{"compound": "AgS3O10", "space_group": "#15", "method": "r²SCAN", "largest atomic moment [μB]": 0.49, "magnetisation [T]": 0.00, "lead of parallel spins over the best other order [meV per magnetic atom]": -26}
{"compound": "In2(CN2)3", "space_group": "#167", "method": "HSE06", "computed least direct gap [eV]": 3.38, "computed band gap with spin-orbit coupling [eV]": 3.38, "density [g/cm³]": 3.73, "energy above competing phases [meV/atom]": 77}
{"compound": "ZnH(OH)", "space_group": "#62", "method": "r²SCAN", "shear modulus [GPa]": 9, "Young's modulus [GPa]": 26}
{"compound": "BeCo3Al8O16", "space_group": "#186", "method": "r2SCAN+U", "remark": "the magnetic order is undecided", "net moment [μB/atom]": 0.11}
{"compound": "AgTaMoS4", "space_group": "Cmcm", "method": "HSE06", "computed least direct gap [eV]": 1.18}
{"compound": "In2Cr2Ti7N8", "space_group": "#164", "method": "r²SCAN", "volume [Å³/atom]": 11.1}
{"compound": "RbCa2Mo2O8(OH)·H2O", "space_group": "#8", "method": "r²SCAN", "hole self-trapping energy [eV]": 1.48, "depth of the self-trapped hole's level [eV]": 3.10, "depth of the level of a hole self-trapped on O [eV]": 3.10}
{"compound": "clinopyroxene magnesium metagermanate", "method": "r²SCAN", "hole self-trapping energy [eV]": 0.70, "depth of the self-trapped hole's level [eV]": 2.04}
{"compound": "BaZnSi", "space_group": "#187", "method": "PBEsol", "net moment [μB/atom]": 0.00}
{"compound": "Ga2Ti2O7", "space_group": "#15", "method": "r²SCAN", "bulk modulus [GPa]": 105}
{"compound": "CsHf2N3", "space_group": "P63/mmc", "method": "r²SCAN", "computed least direct gap [eV]": 2.26}
{"compound": "Li6OTe2", "space_group": "#225", "method": "r²SCAN", "mean surface energy of the equilibrium shape [J/m²]": 0.24, "flatness of the equilibrium shape": 1, "elongation of the equilibrium shape": 1, "formation energy of a 5 nm particle [eV per atom]": -1.340}
{"compound": "magnesium orthogermanate (Mg2GeO4)", "space_group": "#91", "lab value": "Mg2GeO4 (spinel, Fd-3m): shear modulus 110 GPa (single crystal, 298 K)", "method": "r²SCAN", "shear modulus [GPa]": 86, "Young's modulus [GPa]": 220}
{"compound": "W10Ge10Si9", "space_group": "#81", "method": "r²SCAN", "bulk modulus [GPa]": 192}
{"compound": "Ba2As", "space_group": "P-3m1", "system": "compare: mixture", "method": "PBEsol against the same mixture relaxed again", "energy in PBEsol above the mixture of its competing phases [meV per atom]": 59}
{"compound": "MgSc6C2O6", "space_group": "#225", "method": "HSE06", "computed least direct gap [eV]": 0.64}
{"compound": "KTh2Te3", "space_group": "P-3m1", "system": "(01-13) surface", "method": "r²SCAN", "surface energy [J/m2]": 0.47}
{"compound": "Ca2MgWO6", "space_group": "P21/c", "lab value": "highest zone-centre phonon 836 cm⁻¹ (powder, Raman)", "method": "HSE06", "remark": "without LO-TO splitting", "top optical phonon [cm-1]": 850}
{"compound": "Ir2Zn", "space_group": "P-3m1", "method": "r2SCAN+rVV10", "density [g/cm³]": 17.99, "energy above competing phases [meV/atom]": 70, "cohesive energy [eV/atom]": 5.71, "states at Fermi level [per eV per atom]": 0.66}
{"compound": "Sr16UTa6TcO24N8", "space_group": "#1", "method": "r²SCAN", "energy of formation [eV/atom]": -2.68}
{"compound": "(10-6)-oriented Ba2Cd3O5 surface", "space_group": "#12", "method": "r²SCAN", "ionization energy [eV]": 4.35}
{"compound": "Ni2GaGe2", "space_group": "#164", "method": "r²SCAN", "volume [Å³/atom]": 14.1}
{"compound": "Ba4CrTiS8", "space_group": "#26", "method": "r²SCAN", "computed band gap [eV]": 0.88}
{"compound": "Mn2GeO6", "space_group": "#60", "method": "r²SCAN", "shear modulus [GPa]": 150, "Young's modulus [GPa]": 375}